Calculated properties

| Compound | Space group | Case | experiment | Method | Result |
|---|---|---|---|---|---|
| alpha-Sn | Fd-3m | at 6 GPa | Sn (Fd-3m) at ambient pressure: volume 34.19 Å³/atom (diffraction) | DFT (LDA) | cell volume per atom 30.6 Å³/atom |
| WMoS3Se | P3m1 | - | - | DFT (LDA) | computed electronic band gap 0.68 eV |